Computed values

Q: What does DFT (PBEsol) give for β-tin Si in I41/amd (uniaxial strain ε = +1.2% along [110]) (remark: without LO-TO splitting)?
A: The highest optical phonon frequency at Γ is 332 cm⁻¹.
When unstrained Si (diamond, Fd-3m) is measured, the highest zone-centre phonon is 520.2 cm⁻¹ (single crystal, 298 K, Raman scattering).

Task: estimate the SevenNet-0 (machine-learned potential) result for VZr2 in P-6m2 (remark: without LO-TO splitting).
Answer: highest optical phonon frequency at Γ 168 cm⁻¹

Task: estimate the DFT (PBE) result for cubic MoBaO3 (pressure: 15 GPa) (remark: without LO-TO splitting).
Answer: highest optical phonon frequency at Γ 624 cm⁻¹

Task: estimate the DFT (PBE) result for BaNCTeCl in P21/m (remark: without LO-TO splitting).
Answer: highest optical phonon frequency at Γ 2060 cm⁻¹

Task: estimate the PET-MAD-S 1.6 (machine-learned potential) result for a 2D form of SnGeO4 (-0.8% uniaxial strain along the shortest lattice vector) (remark: without LO-TO splitting).
Answer: highest optical phonon frequency at Γ 637 cm⁻¹

Task: estimate the DFT-LDA result for Ga3PAs2 in P3m1 (remark: without LO-TO splitting).
Answer: highest optical phonon frequency at Γ 364 cm⁻¹

Q: What does CHGNet 0.3.0 (machine-learned potential) give for ZrHfO4 in P-4m2 (pressure: 12 GPa) (remark: without LO-TO splitting)?
A: The highest optical phonon frequency at Γ is 700 cm⁻¹.

Q: What does rev-vdW-DF2 give for ZnGeO2 in P4mm (remark: without LO-TO splitting)?
A: The highest optical phonon frequency at Γ is 561 cm⁻¹.

Q: What does DFT (PBE) give for CdZn2O3 in Cmc21 (+3% isotropic strain within the (001) plane) (remark: without LO-TO splitting)?
A: The highest optical phonon frequency at Γ is 475 cm⁻¹.

Task: estimate the GFN1-xTB (tight binding) result for wurtzite SiGe (-3.6% uniaxial deformation along [0001], cell otherwise fixed) (remark: without LO-TO splitting).
Answer: highest optical phonon frequency at Γ 363 cm⁻¹
Measurements on Si0.5Ge0.5 (diamond-type random alloy, Fd-3m) find a highest zone-centre phonon of 490 cm⁻¹ (film, 300 K, Raman scattering).

Q: What does DFT (PBE) give for TlSr2AsI2 in P-6m2 (remark: without LO-TO splitting)?
A: The highest optical phonon frequency at Γ is 161 cm⁻¹.

Task: estimate the DFT-LDA result for BN in P-6m2 (+1% isotropic strain within the (0001) plane) (remark: without LO-TO splitting).
Answer: highest optical phonon frequency at Γ 1342 cm⁻¹
Experimentally, unstrained BN (hexagonal, AA' stacking, P63/mmc) has a highest zone-centre phonon of 1366 cm⁻¹ (Raman spectroscopy).